In2Al2P3Sb (R3m), +2% biaxial strain in the (11-20) plane by PBEsol (remark: without LO-TO splitting) -> top zone-centre optical mode 411 cm-1
rock salt ZnO, biaxially strained by +1.5% in the (110) plane by DD-RSH-CAM -> theoretical band gap 3.50 eV; vs experimental value: unstrained ZnO (wurtzite, P63mc): band gap 3.4 eV (300 K)
InGaS3 (P63/mmc) by HISS -> theoretical band gap 1.37 eV; vs experimental value: InGaS3 (P61): band gap 2.73 eV (imaging spectroscopic ellipsometry)
Sc3InO (Pm-3m) by r²SCAN -> volume per atom 17.5 Å3/atom
Cd3Hg3S4Se2 (P3m1) by r²SCAN -> volume per atom 26.8 Å3/atom
Si4GeSn3 (Cm) by vdW-DF2 -> heat of formation 0.18 eV atom⁻¹
K2MgH4 (I4/mmm) by WC -> heat of formation -0.29 eV atom⁻¹
In3AlSb3As (Cm) by r²SCAN -> heat of formation -0.29 eV atom⁻¹
LiYAg2P2 (P-3m1) by MACE-MPA-0 (machine-learned potential) -> heat of formation -0.65 eV atom⁻¹
Zr2CoNi (P2_1/m) by r²SCAN (remark: without LO-TO splitting) -> top zone-centre optical mode 220 cm-1
Hg5S2Se3 (R3m) by Stillinger-Weber (force field) -> K_0 58 GPa
Ta2WMoSe8 (P3m1) by rVV10 -> elastic stiffness coefficient c33 57.44 GPa, elastic stiffness coefficient c44 9.81 GPa, VRH Poisson's ratio 0.273
SnGe5 (P3m1) by PBEsol (remark: without LO-TO splitting) -> top zone-centre optical mode 272 cm-1
LaAuAs (P6_3/mmc) by r²SCAN -> lowest zone-centre optic mode frequency (negative when imaginary) -34.69 cm-1
CsCd4As3 (P4/mmm) by LDA (remark: doubtful: it includes the strain energy of another functional's geometry) -> heat of formation -0.21 eV atom⁻¹
Ti2NbMoN2 (Imm2) by LDA -> average DOS within approximately ±0.2 eV of the Fermi level 0.876 states/eV per atom
Cu2InAlO4 (C2/m) by r²SCAN -> K_0 159 GPa
MgPdCuSi (F-43m) by HSEsol -> average DOS within approximately ±0.2 eV of the Fermi level 0.212 states/eV per atom, Fermi velocity averaged over the Fermi surface 11.94 10⁵ m/s
Co2NiSi3P6 (C2) by r²SCAN -> average DOS within approximately ±0.4 eV of the Fermi level 0.461 states/eV per atom, highest Gamma-point phonon wavenumber of the calculated cell 524.8 cm-1, mixing enthalpy with respect to P-4m2 NiSiP2 and P-4m2 CoSiP2 2.555 meV per atom
Ti4GaGe (P-6m2) by PBEsol -> lowest zone-centre optic mode frequency (negative when imaginary) 115.0 cm-1
MgCd3S4 (C2/m) by HSE06 (remark: without LO-TO splitting) -> top zone-centre optical mode 285 cm-1
MgZnSe2 (P3m1), under 1.5 GPa by PBE0 -> theoretical minimum direct energy gap 3.457 eV
Te2As2S (R-3m), under 1 GPa by PET-MAD-S 1.6+D3(BJ) (machine-learned potential) -> volume per atom 25.0 Å3/atom
Co2AlGe2 (P-3m1), biaxially strained by +2% in the (0001) plane by PBEsol -> average DOS within approximately ±0.2 eV of the Fermi level 0.371 states/eV per atom, strain energy E_s 8.336 meV per atom, average of the two in-plane principal stresses (tension taken as positive) 4.835 GPa